Calculated properties

AlPt (R-3m)
functional: r²SCAN
density of electronic states g(E) within roughly 0.2 eV on either side of the Fermi level: 0.254 states/eV per atom
mean carrier speed at the Fermi energy: 10.26 10⁵ m/s

WRe (Cmmm), (100) in-plane biaxial strain of +2%, no out-of-plane cell relaxation
functional: GGA-PBEsol
mean nearest-neighbour distance: 2.730 angstrom
shortest W nearest-neighbour distance: 2.730 angstrom
distance from W to its farthest first-shell neighbor: 2.747 angstrom

MnGaTaO5 (C2/c)
functional: PBE+U
magnetization M: 0.00 μ_B/atom

Sn2Ge3C7 (P3m1)
functional: rSCAN
V/N: 12.9 Å³/atom

SiGe3 (P-4m2)
functional: GGA-PBEsol
lattice constant a: 3.967 angstrom
c lattice constant: 5.594 angstrom
ρ: 4.640 g cm⁻³
mean nearest-neighbour distance: 2.417 angstrom
shortest Ge nearest-neighbour distance: 2.408 angstrom
distance from Ge to its farthest first-shell neighbor: 2.446 angstrom

WMo3Te8 (Pmm2)
functional: GGA-PBE
remark: doubtful
electron effective mass: 0.49 m0

CuCl, freestanding sheet
functional: PET-OMat-S (machine-learned potential)
E_f: -0.49 eV/atom

TaNbC2 (R-3m), (0001) in-plane biaxial strain of +1.5%
functional: GGA-PBE
remark: without LO-TO splitting
highest Γ-point phonon frequency: 646 cm^-1

SnGe5N8 (Pm), (001) in-plane biaxial strain of +2.4%
functional: PBE0@PBE
theoretical bandgap energy: 3.43 eV

Cd3TeS2 (Cmc21), uniaxial strain ε = +1.2% along [100]
functional: HSE06@PBE
theoretical bandgap energy: 1.73 eV

Ga2AlN3 (P3m1), ordered, space group P3m1, 17% unlike pairs
functional: GGA-PBE
remark: doubtful: it includes the strain energy of another functional's geometry
E_f: -0.79 eV/atom

BaSe (P63/mmc), at 0.5 GPa, starting from the wurtzite structure
functional: r²SCAN
ρ: 4.074 g cm⁻³
mean nearest-neighbour distance: 3.211 angstrom
minimum pair distance r_min around Ba sites: 3.211 angstrom
expt.: BaSe (cubic, Fm-3m) at ambient pressure: density = 5.02 g/cm³ (298 K)

Ge2Ga2O5 (P-3m1), under an applied pressure of 1.5 GPa
functional: LDA
V/N: 11.1 Å³/atom

HfTi3Si4 (P21/m), P21/m order with 40% unlike pairs
functional: PET-MAD-S 1.6 (machine-learned potential)
relative energy vs. Pm ordering: 3.352 meV per atom

VPtTe4 (P-3m1)
functional: GGA-PBEsol
magnetization M: 0.26 μ_B/atom

Ba2AlTaO6 (P4/mmm), +3.6% shear strain between [100] and [001]
functional: r²SCAN
remark: doubtful
electron effective mass: 0.44 m0

Zn2InGaO5 (P63/mmc), (0001) in-plane biaxial strain of +3%
functional: GGA-PBE
εzz (z normal to the (0001) plane): -2.711 %

MgMnSe2 (Cm), on the lattice of MgMnS2
functional: PBE+U
magnetization M: 1.25 μ_B/atom

rock-salt AgCl (Fm-3m), -1% biaxial strain in the (001) plane
functional: GFN1-xTB (tight binding)
V/N: 21.5 Å³/atom
expt.: unstrained AgCl (Fm-3m): volume = 21.33 Å³/atom (diffraction)

SnSe, sheet
functional: RPBE
lowest ω_opt(Γ) (< 0 if imaginary): 53.83 cm^-1

In3NAsSb (P3m1)
functional: PET-MAD-S 1.6 (machine-learned potential)
V/N: 25.5 Å³/atom

HfZrO4 (P-4m2), uniaxial strain ε = +0.8% along [001]
functional: GGA-PBE
lattice constant a: 3.603 angstrom
c lattice constant: 5.297 angstrom
ρ: 8.060 g cm⁻³
mean nearest-neighbour distance: 2.069 angstrom
shortest Hf nearest-neighbour distance: 2.063 angstrom
distance from Hf to its farthest first-shell neighbor: 2.063 angstrom

LiSrAlF6 (P312)
functional: HSE06@PBE
theoretical bandgap energy: 9.73 eV
expt.: LiSrAlF6 (P-31c): optical gap = 10.4 eV (optical absorption edge)

ZnSc2S2Se2 (Cmm2)
functional: GGA-PBE
remark: without LO-TO splitting
highest Γ-point phonon frequency: 337 cm^-1

LaCoO3 (Imma), spin-polarized, FM
functional: GGA-PBE
density of electronic states g(E) within roughly 0.2 eV on either side of the Fermi level: 0.740 states/eV per atom
spin polarisation near the Fermi level: -68.35 %
largest single-site spin moment (m_max): 1.167 μ_B

Sn3Se2Te (P-3m1)
functional: PET-OMat-S (machine-learned potential)
V/N: 29.4 Å³/atom

MnCoB2 (P21/m)
functional: GGA-PBEsol
remark: not the ground state
V/N: 7.8 Å³/atom

Fe3MnNi2B6 (Amm2)
functional: MACE-MPA-0 (machine-learned potential)
V/N: 7.8 Å³/atom

Na3OCl (Pm-3m)
functional: PBEsol+D3(BJ)
lowest ω_opt(Γ) (< 0 if imaginary): 90.99 cm^-1
mean electronic dielectric constant ε∞: 2.930
static refractive index n(0) averaged over directions: 1.712
birefringence (ne − no): 0.000

W2HfSnTe8 (C2/m)
functional: GGA-PBEsol
V/N: 28.6 Å³/atom

BiNbC2 (P63mc)
functional: GGA-PBE
theoretical bandgap energy: 0.43 eV

TiCl2 (P-3m1)
functional: LDA
density of electronic states g(E) within roughly 0.2 eV on either side of the Fermi level: 0.676 states/eV per atom